GaAlSb2 (space group P3m1) (+0.75% uniaxial strain along [11-20]) was studied in DFT-PBEsol, where its strain energy per atom equals 0.371 meV atom⁻¹ and its uniaxial tensile stress (negative in compression) equals 0.592 GPa. rhombohedral bismuth selenide (space group R-3m) was studied in PBE+D3(BJ), where its cell volume per atom equals 28 A^3/atom. In the lab, it shows a volume of 28.38 Å³/atom (diffraction). Ga2Ru (space group P4/mmm) was studied in DFT (LDA), where its ΔEf equals -0.3 eV per atom. In experiments on Ga2Ru (Fddd), the formation enthalpy is -123 kJ/mol (powder, high-temperature direct synthesis calorimetry). RuIrO4 (space group P-42_1m) (+3% biaxial strain in the (110) plane, other dimensions held) was studied in BLYP, where its average DOS within approximately ±0.4 eV of the Fermi level equals 0.525 states/eV per atom. Within DFT-r2SCAN, ordered MgSn0.5Si0.5N2 (space group C2) (+3.6% biaxial strain in the (001) plane) is found to have an electron effective mass of 0.26 m_0. Within DFT-PBEsol, a 2D sheet of ordered InSe0.75S0.25 (+2.4% biaxial strain in its plane) (remark: doubtful) is found to have an ionization energy of 5.8 eV. Within PBE+U, Ag2MnGe2O6 (space group Fdd2) is found to have a cell volume per atom of 16 A^3/atom. A 2D sheet of niobium diselenide (on the lattice of MoSe2) was studied in DFT-PBEsol (remark: without LO-TO splitting), where its top zone-centre optical mode equals 325 cm⁻¹. Within DFT-PBE, LiNbS3 (space group C2/m) is found to have an electron effective mass of 0.52 m_0. Sn2SiGe3 (space group Cm) was studied in DFT-r2SCAN, where its average DOS within approximately ±0.4 eV of the Fermi level equals 0.081 states/eV per atom. Sc2InN3 (space group I4/mmm) was studied in DFT-PBE, where its calculated VBM–CBM gap equals 0.6 eV. Li4PCl (space group R-3m) was studied in DFT-PBEsol, where its lattice constant a equals 4.206 Å, its lattice parameter c equals 21.16 Å, its mass density equals 1.447 g/cm³, its average distance from each atom to its closest neighbor equals 2.445 Å, its shortest P–neighbor distance in the first coordination shell equals 2.348 Å and its longest P–neighbour distance in the first coordination sphere equals 2.465 Å. A 2D sheet of ordered GeSTe0.5Se0.5 (-0.8% biaxial strain in its plane) was studied in DFT-PBE, where its average DOS within approximately ±0.2 eV of the Fermi level equals 0.326 states/eV per atom, its strain energy per atom equals 1.467 meV atom⁻¹ and its mean in-plane 2D stress (positive = tensile) equals -0.777 N/m. Within DFT-r2SCAN, GeTiO4 (space group Pmn21) (remark: doubtful: it includes the strain energy of another functional's geometry) is found to have a ΔEf of -2.6 eV per atom. ordered In0.5Ga0.5P0.625As0.375 (space group Cm) (-0.8% uniaxial strain along [010]) was studied in DFT-HSE06, where its calculated VBM–CBM gap equals 1.1 eV. Pb2SiC (space group Cm) was studied in DFT-PBE, where its ΔEf equals 0.5 eV per atom.